crystal  symmetry  system  theory  estimated lowest 4f→5d absorption energy of Ce³⁺ [eV]
Ba$_2$HLuO$_5$Zr  No. 8  -  r²SCAN+U ΔSCF, scaled to measurement  2.27
Cs$_2$GdH$_6$Na  No. 225  -  PBEsol ΔSCF, scaled to measurement  2.40
AlLi$_4$N$_6$SiSr$_2$Y  No. 8  -  r²SCAN+U ΔSCF, scaled to measurement  1.78
AlCa$_2$Cl$_4$P  No. 164  site: Ca1  r²SCAN+U ΔSCF, scaled to measurement  2.05
GdLu2Al5O12  I-42d  -  PBEsol ΔSCF, scaled to measurement  2.76
AlGeLaN$_4$Sr  No. 82  site: Sr  PBEsol ΔSCF, scaled to measurement  2.19
CaYSiO3N  Pnma  -  PBEsol ΔSCF, scaled to measurement  2.39
GdHfMgO$_6$Rb$_3$  No. 5  -  r²SCAN+U ΔSCF, scaled to measurement  2.07